Computed values

| formula | space group | system | method | remark | result | experiment |
|---|---|---|---|---|---|---|
| B1 magnesium sulfide | - | - | r²SCAN | - | V/N 18 Å³ per atom | volume = 17.61 Å³/atom (diffraction) |
| B5Hf4Ti | No. 71 | on the lattice of Hf4TiC5 | LDA | - | D(E) averaged from about 0.2 eV below to about 0.2 eV above E_F 0.498 states/eV per atom | - |
| CrNbS4 | No. 65 | -1.5% biaxial strain in the (001) plane | PBEsol | - | a 7.904 Å; lattice constant b 8.027 Å; cell length c 3.401 Å; ρ 4.204 g/cm3; average nearest-neighbour interatomic distance 2.312 Å; minimum first-shell coordination distance d_min of Cr 2.279 Å | - |
| Cd3MgS2Se2 | No. 156 | - | PBE | - | reciprocal of the direction-averaged inverse hole effective mass 0.358 m₀ | - |
| NbW | No. 141 | - | PET-OMAD-S (machine-learned potential) | - | V/N 17 Å³ per atom | - |
| rock-salt scandium nitride | - | +2.4% uniaxial strain along [110] | LDA | - | V/N 11 Å³ per atom | unstrained ScN (Fm-3m): volume = 10.94 Å³/atom (diffraction) |
| Zr2TiN3 | P-3m1 | - | RPBE | - | D(E) averaged from about 0.2 eV below to about 0.2 eV above E_F 0.341 states/eV per atom | - |
| tantalum hemicarbide (Ta2C) | No. 227 | - | PET-OMAD-S (machine-learned potential) | doubtful: the cell is unstable against strain in DFT | elastic stiffness coefficient c11 220.6 GPa; elastic stiffness coefficient c12 225.2 GPa; elastic stiffness coefficient c44 88.28 GPa | - |
| Pt3PdGe2Si2 | Pm | - | PBE | - | V/N 16 Å³ per atom | - |
| FeB | Pnma | - | PBEsol | - | a 5.317 Å; lattice constant b 2.940 Å; cell length c 3.958 Å; ρ 7.157 g/cm3; average nearest-neighbour interatomic distance 1.955 Å; minimum first-shell coordination distance d_min of Fe 2.117 Å | a = 5.501, b = 2.948, c = 4.06 Å (powder X-ray diffraction, on the paper's own axes), density = 6.75 g/cm³ |
| willemite-II silicon nitride | - | at 12 GPa | MACE-MPA-0 (machine-learned potential) | - | V/N 9 Å³ per atom | Si3N4 (P63/m) at ambient pressure: volume = 10.40 Å³/atom (295 K, diffraction) |
| manganese sulfide (MnS) | No. 166 | +3.6% biaxial strain in the (0001) plane, other dimensions held | PBEsol | - | average nearest-neighbour interatomic distance 2.581 Å; minimum first-shell coordination distance d_min of S 2.581 Å; distance from S to its farthest first-shell neighbor 2.581 Å | - |
| Ga2PAs | P-4m2 | +0.5% biaxial strain in the (100) plane | GW (G₀W₀@PBE) | - | computed E_g (direct) 1.814 eV | GaP0.5As0.5 (alloy, F-43m): smallest direct gap = 2.04 eV (polycrystal, 1e+17 carriers per cm³, 300 K, electroreflectance) |
| Al2GaN3 | No. 8 | +0.75% biaxial strain in the (010) plane | PET-OMAD-S (machine-learned potential) | - | elastic strain energy 1.410 meV per atom; average in-plane normal stress (+ tensile, − compressive) 2.815 GPa | - |
| LuPtTaZn | No. 99 | - | r²SCAN | - | ρ 14.06 g/cm3; average nearest-neighbour interatomic distance 2.812 Å; a 3.320 Å; cell length c 6.603 Å; avg. NN distance at the Lu site (14 neighbors) 3.130 Å | - |
| GeSe3Sn2 | No. 164 | -1.5% biaxial strain in the (0001) plane | rev-vdW-DF2 | - | elastic strain energy 3.151 meV per atom; average in-plane normal stress (+ tensile, − compressive) -1.276 GPa | - |